Calculated properties

Formula & Space group & System & experiment & Functional & Average volume per atom [Å³/atom] \\
\hline
BaSrNI & P63mc & - & - & GGA-PBEsol & 28.2 \\
InS (indium monosulfide) & P63/mmc & - & InS (Pnnm): volume 23.29 Å³/atom (diffraction) & rVV10 & 27.1 \\
beta-copper(I) tetraiodomercurate(II) & - & - & volume 32.45 Å³/atom (diffraction) & BEEF-vdW & 36.1 \\
Pt3Ti2ZrGeSi2 & Cm & - & - & HSE12s & 17.5 \\
TaW4 & R-3m & -1% biaxial strain in the (11-20) plane & - & EAM (force field) & 16.0 \\
PdGe2 & Pnnm & - & - & r2SCAN+rVV10 & 17.4 \\
LaInO3 (lanthanum indate) & P63/mmc & - & LaInO3 (Pnma): volume 13.97 Å³/atom (295 K, diffraction) & r2SCAN+rVV10 & 15.6 \\
Ga5NP3As & Imm2 & - & - & GFN1-xTB (tight binding) & 20.7 \\